First-principles data

At the DFT (PBEsol) level, ordered Hf0.5Zr0.5O2 (Cmmm) shows an E − E(I-4m2) of 21.46 meV/atom.
At the r2SCAN+rVV10 level, Co2WReO8 (P2) (remark: doubtful) shows a calculated band gap of 0.00 eV.
At the DFT (PBEsol) level, GeO2 (C2/c) shows a theoretical density of 3.687 g/cm^3, a mean nearest-neighbor separation of 1.737 Å, a cell parameter a of 9.183 Å, a lattice parameter b of 4.965 Å, a unit-cell parameter c of 9.051 Å and a β angle of the conventional unit cell of 114.0 °. Measurements on GeO2 (phase not stated) find a density of 4.228 g/cm³ (given as specific gravity).
At the r2SCAN+rVV10+SOC level, ordered Zn0.25Cd0.75Se (I-42m) shows a calculated lowest direct bandgap of 0.948 eV.
According to r2SCAN meta-GGA, ordered Mg0.5Zn0.5HfO3 (R3) (-0.8% biaxial strain in the (0001) plane) has a cell parameter a of 5.262 Å, a unit-cell parameter c of 14.15 Å, a theoretical density of 7.970 g/cm^3, a mean nearest-neighbor separation of 2.019 Å, a min. Zn–1NN distance of 2.046 Å and a longest Zn–X distance (X = first-shell neighbor) of 2.277 Å.
According to DFT (PBEsol), Cs2PtI6 (Fm-3m) (on the lattice of Rb2PtI6) (remark: doubtful: the gap is so narrow that the bands may be inverted) has a CBM effective mass of 0.29 m_0.
At the LDA+SOC level, Ga2PAs (Pmn21) (+2% biaxial strain in the (001) plane) shows a CBM effective mass of 0.05 m_0.
According to DFT (PBEsol), a two-dimensional (2D) nanosheet of HfSnSSe3 (+3% biaxial strain in its plane) has an energy relative to the unstrained structure of 14.55 meV/atom and an average in-plane stress (tensile positive) of 1.419 N/m.
At the DFT (PBE) level, WVS2Se2 (P3m1) shows a near-Fermi-level density of states (DOS, window half-width ≈ 0.2 eV) of 0.267 states/eV per atom, a spin polarisation near the Fermi level of -39.11 % and a maximum atom-resolved spin moment of 0.926 Bohr magnetons.
At the DFT (PBE) level, KNaNiF4 (Fmm2) (at 5 GPa) shows a maximum atom-resolved spin moment of 1.560 Bohr magnetons.
At the r2SCAN meta-GGA level, TiCoAg2Al2 (Amm2) shows a near-Fermi-level density of states (DOS, window half-width ≈ 0.2 eV) of 0.550 states/eV per atom.
At the PET-OMAD-S+D3(BJ) (machine-learned potential) level, ordered W0.5Mo0.5S0.75Se1.25 (P3m1) (+1.6% biaxial strain in the (0001) plane) shows a volume of 18.2 Å3/atom.
According to GFN1-xTB (tight binding), ordered MoS1.5Se0.25Te0.25 (Pm) (+0.75% shear strain between [010] and [001]) (remark: doubtful: it relaxed to a cell whose proportions differ from the given one's by over 8%) has a CBM effective mass of 0.85 m_0.
At the DFT-LDA level, CdMnS2 (C2/m) (+3% biaxial strain in the (001) plane, other dimensions held) shows a maximum atom-resolved spin moment of 4.600 Bohr magnetons.
According to r2SCAN meta-GGA, Pd6GeSi2 (P-6) (+2% uniaxial strain along [0001]) (remark: doubtful: the k-mesh, or the interpolation on it, may be too coarse) has a near-Fermi-level density of states (DOS, window half-width ≈ 0.2 eV) of 0.207 states/eV per atom.
At the DFT (PBE) level, PbP (Fm-3m) (at 4 GPa) shows a calculated band gap of 0.00 eV.
At the HSE06@PBE level, CdZn2O3 (Cm) (+2.25% uniaxial strain along [100], other dimensions held) shows a calculated band gap of 1.70 eV.
According to PET-OMat-S (machine-learned potential), RbYV2O6 (P4/mmm) has a lowest zone-center optical phonon frequency (negative if imaginary) of -177.4 1/cm.
At the r2SCAN meta-GGA level, ThCN (C2/m) shows a cell parameter a of 7.004 Å, a lattice parameter b of 3.966 Å, a unit-cell parameter c of 7.353 Å, a theoretical density of 8.420 g/cm^3, a mean nearest-neighbor separation of 1.992 Å and a β angle of the conventional unit cell of 94.63 °.
At the HSE06 hybrid DFT level, a sheet of WMoS2Se2 (+0.8% biaxial strain in its plane) shows a calculated band gap of 2.17 eV.
According to DFT (PBE), NbTa2 (P-3m1) has a volume of 18.2 Å3/atom.
According to PET-OMat-S (machine-learned potential), TiTa (P4/mmm) has a ΔE_f of 0.12 eV/atom.
At the DFT-LDA level, ZnS (P6_3/mmc) shows an E − E(R3m) of 216.5 meV/atom.
According to DFT (PBEsol), CuGaSe2 (P4/mmm) has a ΔE_f of -0.27 eV/atom. As measured, CuGaSe2 (I-42d) has a formation enthalpy of -316.6 kJ/mol, or -0.8203 eV/atom.
According to DFT (PBE), ZnSiN2 (P21/c) (-1% biaxial strain in the (001) plane) (remark: doubtful) has an orientationally averaged effective hole mass (harmonic average) of 1.144 m_0.
According to PET-MAD-S 1.6 (machine-learned potential), 2H-GaAs (-2.25% uniaxial strain along [11-20], other dimensions held) (remark: without LO-TO splitting) has an ω_max(Γ) of 269 1/cm. In experiments on GaAs (P63mc), the highest zone-centre phonon is 267 cm⁻¹ (nanostructure, Raman scattering at room temperature).
At the DFT-LDA level, CeSb (Fm-3m) (+1% biaxial strain in the (001) plane) shows an average v_F of 0.786 10⁵ m/s and a maximum atom-resolved spin moment of 1.142 Bohr magnetons. Experiment gives unstrained CeSb (magnetically ordered phases, Fm-3m) an ordered moment of 2 μB (for Ce, quoted from earlier experiments).
At the AM05 level, ordered SnS0.2Te0.8 (I4/mmm) shows a single-crystal elastic constant C44 of 16.00 GPa, a Poisson's ratio from the Hill-averaged bulk and shear moduli of 0.257, an isotropic aggregate V_P of 3.753 km s⁻¹, a transverse elastic wave velocity in the polycrystal of 2.145 km s⁻¹ and an elastic Debye temperature θ_D of 227.6 K.
At the SevenNet-0+D3(BJ) (machine-learned potential) level, TiSiO4 (F-43m) (+1.5% biaxial strain in the (001) plane) shows a volume of 20.9 Å3/atom.
At the DFT (PBE) level, TaSbO5 (P2/m) shows a ΔE_f of -2.01 eV/atom.
At the HSE06@PBE level, cubic perovskite CsCdF3 (Pm-3m) (-2% biaxial strain in the (001) plane) shows a calculated lowest direct bandgap of 6.729 eV.
At the DFT-LDA level, Ti5SiC6 (P31m) (on the lattice of Sn5SiC6) shows a calculated band gap of 1.02 eV.